Simulation summary

Ruddlesden–Popper Ta₂SrLi₂O₇ [I4/mmm, #139] | DFT (r2SCAN) | mean atomic volume: 11.8 Å³/atom [expt.: volume 11.83 Å³/atom (diffraction)]
trigonal PdNa₂C₂ [P3̄m1, #164], +2.4% biaxial strain in the (0001) plane, other dimensions held | DFT-PBEsol | mean distance to the closest neighbouring atom: 1.978 Å | shortest C nearest-neighbour distance: 1.271 Å | first-shell C bond distance (max.): 1.271 Å
hexagonal In₆HgAg [P6̄m2, #187], -1.5% biaxial strain in the (0001) plane | DFT-PBEsol | cell parameter a: 6.431 Å | lattice parameter c: 5.258 Å | crystallographic density Dx: 8.794 g/cm^3 | mean distance to the closest neighbouring atom: 3.178 Å | shortest Hg nearest-neighbour distance: 3.213 Å | first-shell Hg bond distance (max.): 3.216 Å
rhombohedral ordered Li₀.₅Na₀.₅TaO₃ [R3, #146] | SevenNet-0+D3(BJ) (machine-learned potential) | heat of formation: -2.75 eV/atom
cubic AuLi₂Ge [F4̄3m, #216], +1.6% uniaxial strain along [001] | RPBE | average DOS within approximately ±0.2 eV of the Fermi level: 0.256 states/eV per atom | mean Fermi velocity ⟨vF⟩: 9.690 10⁵ m/s
hexagonal Gd₂O₃ | DFT-PBEsol | theoretical band-gap energy: 3.00 eV [expt.: Gd2O3 (Ia-3): band gap 5.3 eV (approximate)]
tetragonal Hf₂PbSrO₆ [P4/mmm, #123] | optB88-vdW (remark: doubtful) | hole effective mass mh* harmonically averaged over directions: 1.605 m₀
orthorhombic Al₃PAs₂ [C222₁, #20] | DFT (LDA) | hole effective mass mh* harmonically averaged over directions: 0.254 m₀